Benchmark for Na2Cu(SO4)2·6H2O (P21/c)

Volume
- calculated, r²SCAN: 9.64 Å³/atom
- calculated, r²SCAN+U+rVV10: 9.37 Å³/atom
- calculated, r²SCAN+U: 9.63 Å³/atom
- experiment: 10.97 Å³/atom (291 K, diffraction)